TM gives W2O3I2Br2 in P1 (remark: doubtful: it includes the strain energy of another functional's geometry) a mixing energy relative to W2O3I4 and W2O3Br4 in the C2/m structure of -1.687 meV/atom.
rev-vdW-DF2 gives a neutral Mg monovacancy (next to 8 Mg, 2 Sr and 2 Zn) in SrMg4Zn in Pmma (24-atom supercell, referenced to the pure elements) (remark: doubtful: it includes the strain energy of another functional's geometry) an E_f of 0.80 eV.
PET-OMat-S (machine-learned potential) gives a neutral Sc monovacancy (site 1 of 2) in Sc2Se3 in C2/c (30-site supercell, μ_Se at the Se-rich limit) an E_f of 2.24 eV.
r²SCAN+rVV10 predicts that YCuBC(100) in P4/nmm (3.5 Å thick) has a calculated bandgap energy of 0.00 eV.
GGA-PBEsol predicts that Cd2SSe(010) in Pmmn (11.0 Å thick) has an electronic density of states near the Fermi level (within about 0.2 eV) of 0.133 states/eV per atom.
r²SCAN predicts that a Ca dopant on a Ga site (site 2 of 2) in beta-Ga2Se3 (substitution level 1/20) has a net μ_spin per cell of 1 μB and a highest spin moment of any atom of 0.293 μB.
r²SCAN gives a neutral O vacancy (next to 2 Hf and 2 Zn) in Zn4HfSnO8 in P2/m (28-atom cell, from the pure elements) an E_f of 5.59 eV.
HSE gives TiRu2Si(110) in Fm-3m (18.9 Å thick) (remark: doubtful: it includes the strain energy of another functional's geometry) a surface energy σ of 2.97 J/m^2.
r²SCAN0 predicts that Hf3Sn2S5Se5 in P3m1 has a calculated widest DOS gap near the Fermi level E_F of 1.983 eV and a calculated gap between the highest occupied and lowest unoccupied levels of 1.983 eV.
HSE predicts that SrBiFeTiO6 in R3 (remark: not the ground state) has a calculated widest DOS gap near the Fermi level E_F of 3.481 eV, a calculated gap between the highest occupied and lowest unoccupied levels of 3.481 eV and a highest spin moment of any atom of 4.138 μB.
GGA-PBEsol predicts that the (100) surface of LaIr2Al2 in P4/nmm (10.7 Å film) (remark: doubtful) has an electronic density of states near the Fermi level (within about 0.2 eV) of 0.588 states/eV per atom.
r²SCAN gives Sr2MgAg(110) in P4/mmm (5.5 Å thick) (remark: doubtful) an electronic density of states near the Fermi level (within about 0.2 eV) of 1.073 states/eV per atom.
HSE predicts that P substituting for N in Sr2H3NO6 in P-62m (16.7% P) has a calculated widest DOS gap near the Fermi level E_F of 5.002 eV and a calculated gap between the highest occupied and lowest unoccupied levels of 5.002 eV.
r²SCAN+rVV10 predicts that a Ni dopant on an Ir site (site 2 of 3) in CrIr5 in P4/mmm (substitution level 1/45) has an electronic density of states near the Fermi level (within about 0.4 eV) of 0.891 states/eV per atom.
GGA-PBEsol gives Fe3InSnPb in Amm2 a mean atomic volume of 17.8 Å3/atom.
SCAN0 predicts that a Ge dopant on an O site (site 8 of 8) in BiTaO4 in P-1 (substitution level 1/16) has a calculated widest DOS gap near the Fermi level E_F of 2.737 eV and a calculated gap between the highest occupied and lowest unoccupied levels of 2.737 eV. In experiments on undoped BiTaO4 (P-1), the band gap is 3.06 eV (powder, UV-vis diffuse reflectance).